DFT results

r2SCAN0 gives As substituting for Si in MgCu2SiS4 [Pmn21] (1 in 4) (remark: doubtful) a calculated width of the largest electronic gap close to E_F of 1.551 eV. In experiments on undoped MgCu2SiS4 (Pmn21), the band gap is 3.2 eV (powder, UV/Vis/NIR diffuse reflectance).
rMS-RPBEl gives the (100) surface of AgHg2AlSe4 [I-42m] (6.0 Å film) a calculated lowest direct band-gap energy E_dir of 2.216 eV.
r2SCAN+SOC predicts that the (101) facet of La5Ag4Sn [P4/mmm, #123] (d_slab = 14.6 Å) has an electron work function of 3.26 eV.
BLYP gives the (11-20) facet of Ru2CoNi2Al3 [R3m, #160] (d_slab = 8.2 Å) an average DOS within approximately ±0.2 eV of the Fermi level of 0.899 states/eV per atom, a degree of spin polarisation around E_F of -38.95 % and a maximum site-projected spin moment of 1.816 μ_B.
r2SCAN meta-GGA predicts that the point defect V_Ba^{0} (site 1 of 2) in Ba3YSb2O9 [P-3m1, #164] (30-atom host supercell) has an average outward displacement of the defect's nearest neighbors of 0.032 angstrom and a largest displacement of a host atom of 0.168 angstrom.
rVV10 predicts that ZrSn2S5Se [Cm, #8] has a ΔH_f of -0.80 eV atom⁻¹.
r2SCAN meta-GGA predicts that the (110) facet of ThNiPb [F-43m, #216] (d_slab = 9.3 Å) has a surface energy γ of 1.34 J/m^2.
r2SCAN+SOC gives Sc2Cu2Sn [P4/mbm, #127] a ΔH_f of -0.48 eV atom⁻¹.
HSE06 hybrid DFT gives Tl2VCl5F [I4mm] a net magnetization of 0.11 Bohr magnetons per atom.
DFT-LDA gives a neutral Al vacancy (site 1 of 2) in Co4GaAl3 [Pmmm] (32-atom cell, from the pure elements) (remark: doubtful: it includes the strain energy of another functional's geometry) an energy of formation of 3.53 eV.
BEEF-vdW gives the point defect Pt_Ir in SrCa2LaIr [P2/m, #10] (1 of 6 replaced) (remark: doubtful: it includes the strain energy of another functional's geometry) a substitution energy E_sub of -0.97 eV.
r2SCAN meta-GGA gives the point defect Pd_Pt in PtNi3GeSi3 [R3, #146] (1 of 4 replaced) a substitution energy E_sub of 0.09 eV.
DFT (PBEsol) predicts that the (110) facet of ordered Ba0.8Sr0.2Zn [P4/mmm, #123] (d_slab = 8.4 Å) has an average DOS within approximately ±0.2 eV of the Fermi level of 0.902 states/eV per atom.
HSE06 hybrid DFT predicts that NaHoS2 [R-3m, #166] (remark: not the ground state) has a net magnetization of 1.00 Bohr magnetons per atom.
r2SCAN+rVV10 predicts that SrCa5Ag6 [P2/m, #10] has an average DOS within approximately ±0.4 eV of the Fermi level of 0.653 states/eV per atom.
TM gives Pb2SrCaTe4 [P2/m, #10] a m_e* of 0.22 m0.